Computed values

KXe34Cl in #187 was studied in rev-vdW-DF2, where its volume equals 56.6 Å³/atom.
Within r²SCAN+rVV10, NaMo2(PO4)3 in #167 is found to have a volume of 13.2 Å³/atom. As measured, it has a volume of 13.14 Å³/atom (diffraction).
Sn3Ge5S12 in #4 was studied in r2SCAN meta-GGA, where its bulk modulus equals 13 GPa.
Hf(CN2)2 in Pbcn was studied in the study of doping limits (r²SCAN, against HSE06's band edges), where its n-type doping limit below the conduction-band bottom equals 0.38 eV.